Ba$_{3}$WS$_{6}$ (space group No. 225) by GGA-PBEsol → volume 28.0 Å³ per atom
GaAlAsP (space group No. 25), at 3 GPa by GGA-PBEsol → volume 20.8 Å³ per atom
TaSbS5 (space group I4mm) by SevenNet-0 (machine-learned potential) (remark: doubtful: it relaxed to a cell whose proportions differ from the given one's by over 8%) → volume 37.5 Å³ per atom
InGaPAs (space group P3m1) by GGA-PBEsol → volume 24.0 Å³ per atom
ScInAl2N4 (space group Aem2) by GGA-PBE → volume 12.8 Å³ per atom
NbVN$_{2}$ (space group No. 174), +1.5% biaxial strain in the (0001) plane by r²SCAN → volume 10.0 Å³ per atom
Ag (space group I4/mmm) by GFN1-xTB (tight binding) (remark: doubtful: it relaxed to a cell whose proportions differ from the given one's by over 8%) → volume 19.1 Å³ per atom [experiment: Ag (Fm-3m): volume 17.06 Å³/atom (diffraction)]
Co$_{2}$PtSi$_{6}$ (space group No. 164) by PET-OMat-S (machine-learned potential) → volume 13.9 Å³ per atom
Cd$_{2}$HgS$_{2}$Se (space group No. 156), -0.8% biaxial strain in the (0001) plane by r²SCAN → volume 26.6 Å³ per atom
Na3AgO (space group Pm-3m), -1.6% biaxial strain in the (001) plane by DFT-LDA → volume 17.7 Å³ per atom
ordered TiSe$_{0.5}$S$_{0.5}$ (space group No. 187) by GGA-PBE → volume 16.0 Å³ per atom
LiAgH$_{2}$O$_{2}$ (space group No. 28) by PW91 → volume 10.1 Å³ per atom
Co$_{3}$Ga$_{3}$Al$_{4}$ (space group No. 229) by GGA-PBE → volume 15.0 Å³ per atom
CaI$_{2}$ (space group No. 58) by GGA-PBEsol → volume 39.8 Å³ per atom
γ-Si3N4 (space group Fd-3m), at 16 GPa by GGA-PBE → volume 8.1 Å³ per atom [experiment: Si3N4 (P63/m) at ambient pressure: volume 10.40 Å³/atom (295 K, diffraction)]
BeZn$_{2}$ (space group No. 38), +0.5% biaxial strain in the (100) plane by MACE-MPA-0 (machine-learned potential) → volume 12.4 Å³ per atom
delta′-NbN (space group P63/mmc) by r²SCAN → volume 10.9 Å³ per atom [experiment: volume 10.55 Å³/atom (diffraction)]
BeHg2Zn2Te5 (space group R3m) by PBEsol+D3(BJ) → volume 28.3 Å³ per atom
niccolite (NiAs) by GGA-PBE → volume 14.7 Å³ per atom [experiment: volume 14.07 Å³/atom (diffraction)]
NaLaSn$_{2}$O$_{6}$ (space group No. 123) by MACE-MPA-0 (machine-learned potential) → volume 13.6 Å³ per atom
Bi$_{2}$Te$_{3}$ (space group No. 166), -0.8% biaxial strain in the (0001) plane by GFN1-xTB (tight binding) → volume 30.1 Å³ per atom [experiment: unstrained Bi2Te3 (R-3m): volume 33.87 Å³/atom (diffraction)]
ordered Si$_{0.5}$Ge$_{0.4}$Sn$_{0.1}$ (space group No. 160), at 2 GPa by GGA-PBEsol → volume 21.8 Å³ per atom
CoPSe$_{3}$ (space group No. 148), at 2 GPa by r2SCAN+rVV10 → volume 19.1 Å³ per atom
MgO (space group No. 136) by SevenNet-0 (machine-learned potential) → volume 12.8 Å³ per atom [experiment: MgO (Fm-3m): volume 9.34 Å³/atom (diffraction)]
PbSnNF (space group No. 38) by rev-vdW-DF2 → volume 19.2 Å³ per atom
InScO3 (space group P3m1) by r²SCAN → volume 11.8 Å³ per atom
W2MoSi6 (space group C222), +4.5% uniaxial strain along [100] by MACE-MPA-0 (machine-learned potential) → volume 13.8 Å³ per atom
BaZrO$_{3}$ (space group No. 140), -1% uniaxial strain along [001] by rigid-ion Morse (force field) (remark: doubtful) → volume 14.7 Å³ per atom [experiment: unstrained BaZrO3 (Pm-3m): volume 14.73 Å³/atom (diffraction)]
ordered Hf$_{0.5}$Zr$_{0.5}$N (space group No. 123), -1.5% uniaxial strain along [110] by GGA-PBE → volume 11.8 Å³ per atom
CsPbI$_{3}$ (space group No. 127) by PET-MAD-S 1.6+D3(BJ) (machine-learned potential) → volume 48.0 Å³ per atom [experiment: CsPbI3 (Pnma): volume 44.51 Å³/atom (295 K, diffraction)]
Pb$_{2}$ZrSnO$_{6}$ (space group No. 38), -3% biaxial strain in the (100) plane by r²SCAN → volume 13.7 Å³ per atom
Ti$_{2}$Pt$_{2}$GeSi (space group No. 31) by r²SCAN → volume 15.2 Å³ per atom